Calculated properties

When C4H8N10O8 in P-1 (+1.6% biaxial strain in the (010) plane) is calculated with r2SCAN+D3(BJ), the lattice constant a is 5.858 Å, the lattice constant b is 7.263 Å, the lattice constant c is 8.312 Å, the density is 1.865 g/cm³, the mean distance to the nearest neighbour is 1.198 Å and the shortest distance from C to its first shell of neighbours is 1.312 Å. As measured, C4H8N10O8 (P-1) has a = 5.769, b = 7.321, c = 8.406 Å (single crystal, 296 K, single-crystal X-ray diffraction, on the paper's own axes). We ran HLE17 on SrNiCuAu in Pm, no. 6 (biaxially strained by +1% in the (100) plane, cell otherwise fixed) and found that its calculated band gap is 0.00 eV.